Simulation summary

PBE run on LaRhSi3 (1 0 0) surface (space group I4mm, #107), film 6.4 angstroms in thickness finished: density of states N(E) averaged over approximately EF ± 0.2 eV = 0.399 states/eV per atom
r2SCAN run on TiVGe2Si2 (space group F222) finished: length of lattice vector a = 4.786 Å, lattice parameter b = 8.293 Å, lattice constant c = 8.549 Å
GLLB-SC run on delta-GaSe, 2D sheet, 3-layer-thick film finished: conduction-band effective mass = 0.15 m0
PBE run on Al2Ir (space group P4/mmm), neutral H interstitial, 24-atom cell, Ir-rich finished: E_form = -0.6 eV
PET-MAD-S 1.6 (machine-learned potential) run on face-centered cubic Au finished: longitudinal sound speed in the polycrystalline material = 2.833 km s⁻¹, polycrystalline shear wave velocity = 1.097 km s⁻¹, ΘD (elastic) = 141.7 K; vs observed: longitudinal speed of sound = 3.24 km/s (polycrystal, 295 K), transverse speed of sound = 1200 m/s (293 K, hard drawn), Debye temperature = 165 K (low-temperature value)
PBEsol run on bcc In, Ag on a lattice site, 1 in every 32 substituted (remark: doubtful) finished: substitution energy E_sub = 0.0 eV
HSEsol run on wurtzite MgTe, neutral O at an interstitial site, supercell of 36 atoms finished: computed widest DOS gap near the Fermi level EF = 2.600 eV, computed E_gap (HOMO-LUMO) = 2.600 eV; vs observed: undoped MgTe (β, wurtzite, P63mc): band gap = 3.49 eV (direct)
LAK run on ordered Mg0.5Cd0.5S (11-20) surface (space group R-3m, #166), film 15.2 angstroms in thickness finished: electron affinity = 4.0 eV
PBE run on Sc3InAlN5 (0 1 0) surface (space group Imm2, #44), film 9.0 angstroms in thickness finished: computed lowest direct band-gap energy E_dir = 1.192 eV
HSE06+D3(BJ) run on CdZn2SSe2 (0 1 0) surface (space group Cm, #8), film 4.1 angstroms in thickness finished: electron affinity = 3.2 eV
PET-MAD-S 1.6 (machine-learned potential) run on Cs2SnF6 (space group P-3m1) finished: atomic volume = 19 Å^3/atom
PW91 run on zinc-blende GaN (1 1 0) surface (space group F-43m, #216), film 6.4 angstroms in thickness finished: computed lowest direct band-gap energy E_dir = 1.760 eV; vs observed: bulk GaN (zinc blende, F-43m): band gap = 3.28 eV (direct)
WC run on scheelite SrWO4 (remark: doubtful: it includes the strain energy of another functional's geometry) finished: E_f = -2.8 eV atom⁻¹; vs observed: formation enthalpy = -1639 kJ/mol (298 K, Barin's thermochemical tables)
LDA run on NbBiCl (space group P3m1, #156) finished: density of states N(E) averaged over approximately EF ± 0.2 eV = 0.581 states/eV per atom, avg. Fermi velocity vF = 4.163 10⁵ m/s
PBE run on wurtzite ZnTe (space group P63mc), (10-10) surface, 11.3 Å film finished: ionization potential (IP) = 5.2 eV; vs observed: ZnTe (cubic): ionisation energy = 5.76 eV (298 K, photoelectric threshold)
r2SCAN run on rutile SnO2 (space group P42/mnm), (001) surface, 8.0 Å film finished: computed lowest direct band-gap energy E_dir = 1.067 eV; vs observed: SnO2 (P42/mnm): band gap = 3.7 eV (n-type)